First-principles data

ordered Sc0.5Al0.5N (11-20) (space group P3m1), t_film = 10.0 Å; HSE06; electron affinity: 1.76 eV
MgSn5O6 (space group Pmm2), 2D form, 1-layer slab; rVV10 (remark: doubtful: it relaxed to a cell whose proportions differ from the given one's by over 8%); electron affinity: 2.86 eV
InGaAlAs3 (space group Imm2), (100) surface, 6.2 Å film; PBE; electron affinity: 4.69 eV
Hf2N2O (001) (space group C2/c), t_film = 4.8 Å; PBEsol; electron affinity: 2.17 eV
W4S3O5, neutral Vac(S) defect (site 1 of 2) in a sheet, 36 atoms per supercell; LDA (remark: doubtful); electron affinity: 4.67 eV
HgZnSeTe (11-20) (space group R3m), t_film = 4.4 Å; PBE; electron affinity: 3.73 eV
Ta2O5 (space group Cmmm), (100) surface, 9.7 Å film; r²SCAN; electron affinity: 3.62 eV; vs measured: Ta2O5 (phase not stated): electron affinity 3.3 eV
InGaAsSb (100) (space group Pmm2), t_film = 10.9 Å; PBE; electron affinity: 4.12 eV
AlN, (0001) film, about 15 Å thick; HSE06@PBE; electron affinity: 1.67 eV
Cd3SeTe2 (010) (space group Imm2), t_film = 13.5 Å; PBEsol; electron affinity: 4.27 eV
LaNbO4 (space group I41/a), (001) surface, 11.5 Å film; PBEsol; electron affinity: 2.99 eV
orthorhombic stannous selenide (space group Pnma), 2D form, 2-layer slab; r2SCAN+rVV10; electron affinity: 3.50 eV; vs measured: SnSe (orthorhombic (GeS-type, Pnma)): electron affinity 4.03 eV ((100) face, photoemission plus optical absorption)
TeSeO6 (space group C2), 2D form, 2-layer slab; LDA; electron affinity: 6.84 eV
Zn2Sn2GeO8 (100) (space group C2/m), t_film = 5.2 Å; PBEsol; electron affinity: 4.91 eV
MgCd2HgSe4 (010) (space group Cm), t_film = 4.3 Å; PBEsol; electron affinity: 3.90 eV
cadmium dichloride (CdCl2) (space group P-4m2), 2D form, 2-layer slab; r2SCAN+D3(BJ); electron affinity: 4.29 eV
ordered Sn0.5Ge0.25Si0.25 (11-20) (space group R3m), hydrogen-terminated film, 8.5 Å thick; PBEsol; electron affinity: 3.83 eV
K2HgO2 (100) (space group I4/mmm), t_film = 5.8 Å; HSE06@PBE; electron affinity: 2.41 eV
ordered Ge0.25Si0.75 (001) (space group P2/m), hydrogen-terminated film, 13.4 Å thick; PBE0@PBE; electron affinity: 3.14 eV
In3GaN3As (11-20) (space group P3m1), t_film = 3.6 Å; HSE06; electron affinity: 3.62 eV
ordered Si0.5Ge0.5 (10-10) (space group R-3m), hydrogen-terminated film, 4.6 Å thick; r²SCAN; electron affinity: 3.01 eV
orthorhombic divanadium pentoxide (010) (space group Pmmn), t_film = 11.6 Å; PW91; electron affinity: 5.21 eV; vs measured: V2O5 (Pmmn): electron affinity 6.46 eV
GeSiN2O (001) (space group P2_1), t_film = 4.8 Å; PBEsol; electron affinity: 4.08 eV
zinc monoxide (ZnO), (10-10) face, t_film = 8.4 Å; PBEsol; electron affinity: 4.86 eV; vs measured: electron affinity 4.6 eV ((10-10) face)